First-principles data

compound  symmetry  system  measured  theory  remark  theoretical Eg [eV]
Li2H6PtO6  P-3, No. 147  -  -  rVV10  -  2.4
TiSi2S6  P-31m, No. 162  -  -  HISS  doubtful  0.3
K3ZnF6  P-1  -1.5% biaxial strain in the (001) plane  -  HSE03  doubtful: a missing or small moment may come from starting with too little spin, or none  0.0
Pd9AlIn2  Immm, No. 71  +2.4% isotropic strain within the (001) plane  -  hybrid DFT (HSE06)  -  0.0
Rb3AuBr2  Immm, No. 71  constrained to the Rb3AuI2 lattice  -  hybrid DFT (HSE06)  -  3.6
Nb  Im-3m  +1.5% uniaxial strain along [001]  unstrained Nb (Im-3m): band gap = 0 eV (a metal, no gap)  vdW-DF2  -  0.0
rubidium iodide  P6_3/mmc, No. 194  -  RbI (rocksalt, Fm-3m): band gap = 6.1 eV  B3PW91  -  5.2
Sr4CdHgAs4  Cm  -0.5% biaxial strain in the (001) plane  -  hybrid DFT (HSE06)  -  0.9
CoInSb  F-43m  -  -  hybrid DFT (HSE06)  -  0.0
CuAl  Pm, No. 6  -  CuAl (C2/m): band gap = 0 eV (metallic, no gap)  hybrid DFT (HSE06)  -  0.0
platinum monogermanide  R-3m, No. 166  -  PtGe (phase not stated): band gap = 0 eV (a metal, no gap)  AM05  -  0.0
YNiHgGe2  I-4m2, No. 119  +2.25% biaxial (001) strain at constant perpendicular cell length  -  HISS  -  0.0
Co2NbSi2  Fmmm, No. 69  -  -  HISS  -  0.0
C15 ZrCo2  Fd-3m  -0.8% uniaxial strain along [001]  -  WC  -  0.0
SnSi2Ge3  Cm  +1% biaxial strain in the (001) plane  -  LC-ωPBE  -  4.8
Cd8SSe7  P3m1, No. 156  -  -  hybrid DFT (HSE06)  -  1.6
Mg2CdZnO4  P-4m2  +3% biaxial strain in the (001) plane  -  sX-LDA  -  2.8
SnH4  C2/c  at 8 GPa  -  DD-r2SCANH  -  4.6
SrCdSi  P6_3/mmc, No. 194  -  -  WC  -  0.0
NbVO5  Ama2, No. 40  +3.6% isotropic strain within the (001) plane  -  DFT (r2SCAN)  -  2.4
2H-niobium diselenide  P6_3/mmc, No. 194  +4.5% biaxial (0001) strain at constant perpendicular cell length  unstrained NbSe2 (P63/mmc): band gap = 0 eV (a metal, no gap)  HSE06+D3(BJ)  -  0.0
Hg4SSeTe2  P3m1, No. 156  -  -  MVS  -  0.2
Sc2GaAlN4  P2/m  -1% uniaxial strain along [100]  -  TM  -  1.1
NbAuIn2  P4/mmm, No. 123  -  -  OFR2  -  0.0